Computed values

revPBE+D3 run on SmAlO3 (space group Pnma) finished: electronic permittivity = 4.36
r2SCAN run on Ga2SnGeS6 (space group Fdd2) finished: cohesive energy = 3.64 eV per atom
optB88-vdW run on Mn3Ta2O8 (space group I41/a) finished: volume = 12 Å³/atom; vs lab value: volume = 11.81 Å³/atom (100 K, diffraction)
r2SCANh run on akimotoite (magnesium metasilicate) finished: computed least direct gap = 8.27 eV; vs lab value: MgSiO3 (enstatite, Pbca): band gap = 8.8 eV (300 K, normal-incidence specular reflectance)
vdW-DF3-opt2 run on orthorhombic lanthanum gallate finished: bulk modulus = 161 GPa; vs lab value: bulk modulus = 172 GPa (isothermal equation of state from diffraction to 2.2 GPa)
optB86b-vdW run on rutile-type manganese(II) fluoride (remark: in its own antiferromagnetic order) finished: net magnetic moment = 0.0 μB/atom
vdW-DF-cx run on rock-salt niobium monocarbide finished: longitudinal speed of sound = 8.76 km/s, transverse speed of sound = 5.22 km/s, Debye temperature = 766 K; vs lab value: Debye temperature = 742 K (from elastic constants, per gram-atom basis, average or preferred value)
OFR2 run on C14 HfAl2 (space group P63/mmc) finished: lattice constant a = 5.210 Å, lattice constant c = 8.615 Å; vs lab value: a = 5.244 Å (MgZn2 type (C14))
r2SCAN+D4 run on W (space group Im-3m) finished: isotropic shear modulus = 165 GPa, isotropic Young's modulus = 424 GPa, isotropic Poisson's ratio = 0.284, elastic constant C11 = 565 GPa, elastic constant C12 = 207 GPa, elastic constant C13 = 207 GPa; vs lab value: shear modulus = 157 GPa (polycrystal, 298 K, typical value, isotropic), Young's modulus = 407 GPa (wire), Poisson's ratio = 0.28 (bulk), C11 = 523 GPa (single crystal, 293 K), C12 = 204.4 GPa (single crystal, 300 K)
r2SCANh run on scheelite-type BaMoO4 (space group I41/a) (remark: without LO-TO splitting) finished: highest zone-center phonon frequency = 928 cm-1; vs lab value: highest zone-centre phonon = 892 cm⁻¹ (spontaneous Raman)
vdW-DF2 run on Ca5(BO3)3F (space group Cm) finished: computed band gap = 4.1 eV
PBE0 run on Sr2Co2O5 (space group Ima2) (remark: in its own antiferromagnetic order) finished: net magnetic moment = 0.0 μB/atom
DD-r2SCANH with spin-orbit coupling run on double perovskite barium magnesium tungstate (space group Fm-3m), based on the r2SCAN crystal structure finished: computed least direct gap = 5.29 eV
HSE06+D3 run on karrooite (magnesium dititanate) (space group Cmcm) finished: lattice constant a = 3.697 Å, lattice constant b = 9.632 Å, lattice constant c = 9.906 Å; vs lab value: a = 3.739, b = 9.719, c = 10.016 Å (powder XRD, on the paper's own axes)
optB86b-vdW run on YGa2 (space group P6/mmm) finished: formation energy = -0.7 eV/atom; vs lab value: formation enthalpy = -204.3 kJ/mol (powder, high-temperature direct synthesis calorimetry)
B3LYP run on zircon-type yttrium phosphate finished: formation energy = -3.3 eV/atom